Simulation summary

According to HSE06, NbS (P-6m2) ((10-10) in-plane biaxial strain of +2%, no out-of-plane cell relaxation) has a density of states within about 0.2 eV of the Fermi level of 0.545 states/eV per atom, a mean Fermi velocity of 6.594 10⁵ m/s, an energy relative to the unstrained cell of 17.97 meV/atom and a mean in-plane stress, positive in tension of 9.019 GPa.

According to LDA, MnNi3S4 (P-43m) has a density of states within about 0.2 eV of the Fermi level of 0.511 states/eV per atom.

According to HSE06, TiTa2NiSi4 (Pm) has a density of states within about 0.2 eV of the Fermi level of 0.223 states/eV per atom.

According to rev-vdW-DF2, VHfTaS6 (R3) (on the lattice of VHfTaSe6) has a density of states within about 0.2 eV of the Fermi level of 0.546 states/eV per atom, a spin polarisation near the Fermi level of 97.93 % and a largest spin moment on one atom of 1.614 μB.

According to PBEsol, In2AlSe4 (I-4) has a density of states within about 0.2 eV of the Fermi level of 0.330 states/eV per atom.

According to PBEsol, FeSnSi2 (Cmcm) has a density of states within about 0.2 eV of the Fermi level of 0.448 states/eV per atom.

According to PBEsol, Y2ZrC3 (P-3m1) (same cell size and shape as Y2ZrN3) has a density of states within about 0.2 eV of the Fermi level of 0.550 states/eV per atom.

At the BLYP level, BaSrNiSbO6 (F-43m) ((001) in-plane biaxial strain of +2%, no out-of-plane cell relaxation) (remark: doubtful: the average over energy may be far from the value at the Fermi level itself, and can even change the other way) shows a density of states within about 0.2 eV of the Fermi level of 0.248 states/eV per atom.

According to OFR2, Au2Pb (Fm-3m) has a density of states within about 0.2 eV of the Fermi level of 0.412 states/eV per atom and a mean Fermi velocity of 9.544 10⁵ m/s.

According to AM05, Cr4Mo3 (C2/m) (+2.25% biaxial strain in the (001) plane) has a density of states within about 0.2 eV of the Fermi level of 0.807 states/eV per atom.

According to rev-vdW-DF2, rock salt CdO (biaxial ε_∥ = +2%, (001) plane) has a density of states within about 0.2 eV of the Fermi level of 0.199 states/eV per atom, a mean Fermi velocity of 2.223 10⁵ m/s, an energy relative to the unstrained cell of 5.850 meV/atom and a mean in-plane stress, positive in tension of 3.477 GPa.

At the SCAN+rVV10 level, ordered SrHf0.5Zr0.5Sb2 (P2/m) shows a density of states within about 0.2 eV of the Fermi level of 0.186 states/eV per atom.

According to PBEsol, Ca2Ag5Al2 (P4/mmm) (remark: doubtful) has a density of states within about 0.2 eV of the Fermi level of 0.462 states/eV per atom.

According to r²SCAN, CuMoFe2Pt4 (P4/mmm) ((001) in-plane biaxial strain of +1.5%, no out-of-plane cell relaxation) has a density of states within about 0.2 eV of the Fermi level of 0.565 states/eV per atom, a spin polarisation near the Fermi level of -22.35 %, a largest spin moment on one atom of 3.315 μB, an energy relative to the unstrained cell of 9.795 meV/atom and a mean in-plane stress, positive in tension of 7.197 GPa.

At the HSE06 level, LuMg2La (Fm-3m) shows a density of states within about 0.2 eV of the Fermi level of 0.777 states/eV per atom and a mean Fermi velocity of 4.612 10⁵ m/s.

At the BEEF-vdW level, ordered SrIn0.75Al0.25 (Pmm2) (shear strain of +1.2% between the [100] and [001] directions) shows a density of states within about 0.2 eV of the Fermi level of 0.578 states/eV per atom, an energy relative to the unstrained cell of 0.153 meV/atom and a shear stress of 0.113 GPa.

According to LDA (VWN), Mn2PtPdNi2 (P4/mmm) (at 6 gigapascals) has a density of states within about 0.2 eV of the Fermi level of 1.291 states/eV per atom, a spin polarisation near the Fermi level of -0.52 % and a largest spin moment on one atom of 3.281 μB.

According to LDA, Ag2In2GaSn3 (C222) (-1% biaxial strain in the (100) plane) has a density of states within about 0.2 eV of the Fermi level of 0.354 states/eV per atom.

At the HSE12s level, InAl3N2As2 (Cmm2) shows a density of states within about 0.2 eV of the Fermi level of 0.185 states/eV per atom.

At the r²SCAN level, NiPt (Amm2) (+1% uniaxial strain along [001], other dimensions held) shows a density of states within about 0.2 eV of the Fermi level of 1.050 states/eV per atom, a spin polarisation near the Fermi level of -71.18 %, a largest spin moment on one atom of 0.985 μB, an energy relative to the unstrained cell of 0.887 meV/atom and a uniaxial stress, positive in tension of 2.709 GPa. As measured, unstrained Ni0.5Pt0.5 (alloy, Fm-3m) has an ordered moment of 0.28 μB (for Ni, magnetic diffuse neutron scattering).

According to r²SCAN, ZrNi2In5 (I4/mmm) (biaxial ε_∥ = +0.5%, (001) plane) has a density of states within about 0.2 eV of the Fermi level of 0.363 states/eV per atom, an energy relative to the unstrained cell of 0.466 meV/atom and a mean in-plane stress, positive in tension of 0.738 GPa.

According to PBEsol, TaMo3 (Immm) (-2% uniaxial strain along [001]) has a density of states within about 0.2 eV of the Fermi level of 0.466 states/eV per atom, a mean Fermi velocity of 7.623 10⁵ m/s, an energy relative to the unstrained cell of 5.969 meV/atom and a uniaxial stress, positive in tension of -5.886 GPa.

According to PBEsol, Hf2Ni4ZnGa (P-3m1) has a density of states within about 0.2 eV of the Fermi level of 0.638 states/eV per atom.

At the WC level, CuNb2Sb3 (P-4m2) shows a density of states within about 0.2 eV of the Fermi level of 0.576 states/eV per atom.

According to PBEsol, Co3Sn2 (P4/mmm) (remark: doubtful) has a density of states within about 0.2 eV of the Fermi level of 1.211 states/eV per atom and a spin polarisation near the Fermi level of -60.77 %.

According to BEEF-vdW, Zr4NbCN4 (R3m) has a density of states within about 0.2 eV of the Fermi level of 0.336 states/eV per atom.

At the r2SCAN-L level, Pt2Cu3Al5 (P4/mmm) ([110] axis strained uniaxially by +2.4%) shows a density of states within about 0.2 eV of the Fermi level of 0.275 states/eV per atom.

According to r²SCAN, WPt4Ag3 (I4/mmm) has a density of states within about 0.2 eV of the Fermi level of 0.456 states/eV per atom, a shear modulus (Hill average) of 67.55 GPa, a Young's modulus (Hill average) of 180.7 GPa, an elastic constant C11 of 253.2 GPa, an elastic constant C12 of 151.9 GPa and an elastic constant C13 of 155.5 GPa.

According to PBEsol, Cr3Te4 (C2/m) has a density of states within about 0.2 eV of the Fermi level of 0.445 states/eV per atom, a spin polarisation near the Fermi level of 32.17 % and a largest spin moment on one atom of 3.180 μB. In experiments on Cr3Te4 (C2/m), the ordered moment is 2.68 μB (monoclinic, single crystal, for Cr, 3 K, field-dependent magnetization M(H)).

At the HSE06 level, CaIrO3 (P6322) (biaxial ε_∥ = +1%, (0001) plane) shows a density of states within about 0.2 eV of the Fermi level of 0.388 states/eV per atom, an energy relative to the unstrained cell of 1.708 meV/atom and a mean in-plane stress, positive in tension of 1.971 GPa.

At the HSE06 level, Zr2Al3Ni (R-3m) shows a density of states within about 0.2 eV of the Fermi level of 0.626 states/eV per atom.

According to LAK, Ba2Au3 (R-3m) has a density of states within about 0.2 eV of the Fermi level of 0.536 states/eV per atom.